Computed values

Crystal	Symmetry	System	expt.	Theory	Remark	Result
scandium palladium carbide (ScPdC2)	P4/nmm	fixed ScAgC2 cell	-	r²SCAN	-	density of states within about 0.2 eV of the Fermi level 0.395 states/eV per atom
Hg2Cd2S3Se	P3m1	-	-	r²SCAN	-	volume 26.7 Å³/atom
ScSbTe3	-	isolated sheet	-	HSE	doubtful	computed smallest direct gap 1.392 eV
cesium indium iodide (CsInI2)	P-3m1	-	-	HSE06@PBE	-	computed smallest direct gap 3.205 eV
In3BP4	P-43m	-	-	PBEsol+D3(BJ)	without LO-TO splitting	top optical phonon 580 cm-1
InGa3N2As2	Pm	pressurized to 12 GPa	-	GGA-PBE	-	lattice constant a 5.979 Å; lattice constant b 3.555 Å; lattice constant c 6.213 Å; density 6.311 g/cm³; mean distance to the nearest neighbour 2.065 Å; shortest distance from As to its first shell of neighbours 2.315 Å
Sc2Sb2SeTe5	Cm	-	-	r2SCAN+rVV10	doubtful: it includes the strain energy of another functional's geometry	energy of formation -0.80 eV/atom
cobalt nickel silicide (CoNiSi4)	R-3m	(0001) in-plane biaxial strain of +2%	-	GFN1-xTB (tight binding)	-	volume 14.5 Å³/atom
ordered Ga1.5Al0.5O3	Cm	-1.6% [010] uniaxial strain	Ga1.5Al0.5O3 (alloy, monoclinic beta, C2/m): band gap 5.15 eV (film, XPS energy loss onset)	PBEsol+D3	-	computed smallest direct gap 2.397 eV
magnesium oxide	-	-	-	rSCAN	-	mean electron mass 0.35 m_e
HfZr2Nb2N5	R3m	+0.8% biaxial strain in the (0001) plane	-	r²SCAN	-	density of states within about 0.2 eV of the Fermi level 0.345 states/eV per atom; energy relative to the unstrained cell 1.908 meV/atom; mean in-plane stress, positive in tension 3.151 GPa
In2GaPAs2	Cm	-2% biaxial strain in the (001) plane	-	HSE06+D4	-	computed band gap 1.06 eV